We ran DFT-HSE06 on NbAgAu (P63/mmc) and found that its D(E) averaged from about 0.2 eV below to about 0.2 eV above E$_{F}$ is 0.310 states/eV per atom, its G$_{VRH}$ is 70.52 GPa, its VRH Young's modulus is 185.7 GPa, its single-crystal elastic constant C11 is 289.7 GPa, its single-crystal elastic constant C12 is 130.8 GPa and its single-crystal elastic constant C13 is 69.84 GPa.
When HfCuSn (P63mc) (-1% uniaxial strain along [1-100]) is calculated with DFT-r2SCAN, the mean transverse normal strain is 0.305 %.
When RhPt$_{2}$ (I4/mmm, #139) is calculated with DFT-PBEsol, the electron-phonon resistivity at 300 K is 9.1 μΩ·cm.
When weberite-type TaLa$_{3}$O$_{7}$ ([010] axis strained uniaxially by -2%) is calculated with DFT-PBEsol, the static dielectric constant κ is 47.7.
We ran DFT-r2SCAN on YLaSbTe (R3m, #160) and found that its in-plane ρλ product is 21.66 10⁻¹⁶ Ω m² and its ρλ product along [001] is 20.25 10⁻¹⁶ Ω m².
When AgCd2AlTe4 (I-42m) is calculated with DD-RSH-CAM, the calculated lowest direct band-gap energy E$_{dir}$ is 1.976 eV.
When KZn2BO3Br2 (R32) is calculated with DFT-HSE06, the heat of formation is -1.91 eV atom⁻¹.
When Nb$_{2}$TaC$_{2}$ (R$\bar{3}$m, #166) is calculated with vdW-DF-cx, the cell volume per atom is 12.7 Å³/atom.
We ran PET-OMAD-S (machine-learned potential) on Hg4Zn2S3Se3 (P3m1) (-1.5% biaxial strain in the (0001) plane) and found that its cell volume per atom is 24.4 Å³/atom.
When VSiW (I4mm) is calculated with DFT-PBEsol, the elastic-constant Debye temperature T$_{D}$ is 428.2 K.
We ran DFT-r2SCAN on HfSnO$_{3}$ (R$\bar{3}$c, #167) and found that its effective mass of electrons is 0.41 m_0.
When CdZn3SeTe3 (R3m) is calculated with DFT-PBEsol, the hole conductivity effective mass (directional harmonic mean) is 0.177 m_0, the G$_{VRH}$ is 21.31 GPa, the VRH Young's modulus is 56.03 GPa, the single-crystal elastic constant C11 is 82.69 GPa, the single-crystal elastic constant C12 is 34.97 GPa and the single-crystal elastic constant C13 is 32.39 GPa.
When TiSiO4 (I-4m2) is calculated with DFT-r2SCAN, the heat of formation is -3.13 eV atom⁻¹.
When C11b AlCr$_{2}$ (I4/mmm, #139) ([100] axis strained uniaxially by -2%) is calculated with DFT-r2SCAN, the cell volume per atom is 12.2 Å³/atom.
When AgZn2Ga (R3m) (+2.25% shear strain between [1-100] and [11-20]) is calculated with optB86b-vdW, the D(E) averaged from about 0.2 eV below to about 0.2 eV above E$_{F}$ is 0.280 states/eV per atom and the mean Fermi speed is 9.900 10⁵ m/s.
We ran DFT-r2SCAN on Ag$_{3}$Zr$_{6}$TiHf$_{2}$ (Cmmm, #65) (+3% (001) biaxial strain, out-of-plane dimension fixed) and found that its D(E) averaged from about 0.4 eV below to about 0.4 eV above E$_{F}$ is 0.903 states/eV per atom, its energy relative to the unstrained structure is 24.56 meV atom⁻¹ and its avg. in-plane stress (+ = tension) is 5.865 GPa.
We ran DFT-r2SCAN on AlMg$_{3}$B$_{8}$ (P6/mmm, #191) and found that its K$_{0}$ is 166 GPa.
When Na2ScInI4Br2 (P-1) is calculated with DFT-PBEsol, the K$_{0}$ is 15 GPa.
When KCsS (R$\bar{3}$m, #166) is calculated with DFT-PBEsol, the lowest optical phonon frequency at Γ (imaginary shown as negative) is 47.92 1/cm.
When Bi$_{2}$Mg$_{2}$Ca (P$\bar{3}$m1, #164) is calculated with PET-OMAD-S+D3(BJ) (machine-learned potential), the directionally averaged lattice thermal conductivity κ$_{L}$ at room temperature is 4.734 W/mK, the κ$_{L}$ (⊥ c, 300 K) is 4.577 W/mK, the c-axis lattice thermal conductivity at room temperature is 5.048 W/mK and the κ$_{l}$,avg (300 K, no isotope scattering) is 4.751 W/mK. As measured, Bi2Mg2Ca (P-3m1) has a thermal conductivity of 2.9 W/(m K) (polycrystal, 302 K, less the electrons' part) and a thermal conductivity of 2.91 W/(m K) (polycrystal, 295 K, less the electrons' part, measured total less Wiedemann-Franz electronic part).
We ran DFT-HSE06 on Ga$_{3}$PAs$_{2}$ (I$\bar{4}$m2, #119) (biaxial ε$_{∥}$ = +1.2%, (001) plane) and found that its calculated band-gap energy is 1.61 eV.
When InPS$_{2}$Se$_{2}$ (C2, #5) is calculated with DFT-r2SCAN, the a is 8.320 Å, the lattice constant b is 9.285 Å, the c is 5.817 Å, the density ρ is 3.772 g/cm^3, the ⟨d$_{NN}$⟩ is 2.183 Å and the β (conventional cell) is 133.9 degrees.
We ran DFT-PBEsol on KNaLiSb (R3m) and found that its heat of formation is -0.46 eV atom⁻¹.
We ran MACE-MPA-0 (machine-learned potential) on Sn$_{2}$Al$_{3}$RhY$_{3}$ (P$\bar{6}$2m, #189) (remark: without LO-TO splitting) and found that its maximum zone-center phonon frequency (no LO-TO splitting) is 308 1/cm.
When Ga$_{5}$P$_{2}$As$_{2}$Sb (R3m, #160) is calculated with GFN1-xTB (tight binding), the G$_{VRH}$ is 22.70 GPa, the VRH Young's modulus is 60.56 GPa, the single-crystal elastic constant C11 is 91.21 GPa, the single-crystal elastic constant C12 is 54.75 GPa, the single-crystal elastic constant C13 is 33.91 GPa and the single-crystal elastic constant C33 is 118.5 GPa.
We ran DFT-r2SCAN on AuAg3In2 (Amm2) and found that its electron-phonon coupling constant λ is 0.421 and its mean free path l$_{e}$ of conduction electrons at room temperature is 12.78 nm.
When ScIn2AlN4 (P2/m) is calculated with PBEsol on HSE06 bands + SOC, the directionally averaged electron mobility at room temperature is 1025 cm2/V·s and the direction-averaged hole drift mobility at room temperature is 131.3 cm2/V·s.
When CaGeP$_{2}$ (I$\bar{4}$2d, #122) is calculated with vdW-DF-C09, the calculated lowest direct band-gap energy E$_{dir}$ is 1.555 eV.
When Al$_{2}$In$_{3}$P$_{2}$As$_{3}$ (R3m, #160) is calculated with DFT-PBEsol, the cell volume per atom is 24.9 Å³/atom.
We ran DFT-r2SCAN on ZnCd$_{4}$S$_{4}$Se (R3m, #160) (biaxial ε$_{∥}$ = +2.4%, (0001) plane) and found that its a is 4.222 Å, its c is 49.63 Å, its density ρ is 4.697 g/cm^3, its ⟨d$_{NN}$⟩ is 2.507 Å, its shortest Zn nearest-neighbour distance is 2.334 Å and its first-shell Zn bond distance (max.) is 2.539 Å.
When BaO₇Te₂Zn (Ama2) (-1% biaxial strain parallel to (001)) is calculated with DFT-r2SCAN, the cell volume per atom is 14.0 Å³/atom. Experimentally, unstrained BaO7Te2Zn (Ama2) has a volume of 14.12 Å³/atom (296 K, diffraction).
We ran DFT-PBEsol on ZnCdMg$_{4}$O$_{6}$ (P$\bar{3}$m1, #164) and found that its heat of formation is -2.27 eV atom⁻¹.